Computed values

antiperovskite Y₃TlC; r2SCAN, at 300 K with vibrations; r2SCAN volume at 300 K including vibrational effects 23.90 Å^3/atom
Zn3Ta2O8 (C2/c); r2SCAN, at 300 K with vibrations; r2SCAN volume at 300 K including vibrational effects 12.31 Å^3/atom; vs experiment: volume = 12.26 Å³/atom (diffraction)
Sc₄Ir₂Pd (I4/mmm); r2SCAN, at 300 K with vibrations; r2SCAN volume at 300 K including vibrational effects 18.70 Å^3/atom
Zr₆GaC₄ (Cmcm); r2SCAN, at 300 K with vibrations; r2SCAN volume at 300 K including vibrational effects 15.36 Å^3/atom
Gd₃InO₆ (R3̄); r2SCAN, at 300 K with vibrations; r2SCAN volume at 300 K including vibrational effects 15.19 Å^3/atom
Co₇Ni₂ (P3̄1m); r2SCAN, at 300 K with vibrations; r2SCAN volume at 300 K including vibrational effects 10.81 Å^3/atom
HfZr₄C₄ (P1̄); r2SCAN, at 300 K with vibrations; r2SCAN volume at 300 K including vibrational effects 14.55 Å^3/atom
SrCa₃O₄ (Pm3̄m); r2SCAN, at 300 K with vibrations; r2SCAN volume at 300 K including vibrational effects 14.94 Å^3/atom
ZrCoGa (P6̄2m); r2SCAN, at 300 K with vibrations; r2SCAN volume at 300 K including vibrational effects 15.64 Å^3/atom
Y₂ZrN₃ (I4/mmm); r2SCAN, at 300 K with vibrations; r2SCAN volume at 300 K including vibrational effects 13.79 Å^3/atom
c-boron nitride; r2SCAN, at 300 K with vibrations; r2SCAN volume at 300 K including vibrational effects 5.95 Å^3/atom; vs experiment: volume = 5.91 Å³/atom (diffraction)
MgNiP (Pnma); r2SCAN, at 300 K with vibrations; r2SCAN volume at 300 K including vibrational effects 13.65 Å^3/atom
Pm₃Er (P6₃/mmc); r2SCAN, at 300 K with vibrations; r2SCAN volume at 300 K including vibrational effects 33.76 Å^3/atom
Sb3Te2 (R-3m); r2SCAN+rVV10, at 300 K with vibrations; r2SCAN volume at 300 K including vibrational effects 31.72 Å^3/atom
scheelite-type zirconium germanate; r2SCAN, at 300 K with vibrations; r2SCAN volume at 300 K including vibrational effects 10.57 Å^3/atom; vs experiment: volume = 10.41 Å³/atom (diffraction)
ScMg2Al (P4mm); r2SCAN, at 300 K with vibrations; r2SCAN volume at 300 K including vibrational effects 21.34 Å^3/atom
CuSn₂As₃ (Cc); r2SCAN, at 300 K with vibrations; r2SCAN volume at 300 K including vibrational effects 25.76 Å^3/atom
Nb₃Se₂ (I4/mmm); r2SCAN+rVV10, at 300 K with vibrations; r2SCAN volume at 300 K including vibrational effects 19.72 Å^3/atom
beta-strontium disilicide (I4₁/amd); r2SCAN, at 300 K with vibrations; r2SCAN volume at 300 K including vibrational effects 23.17 Å^3/atom; vs experiment: volume = 22.63 Å³/atom (diffraction)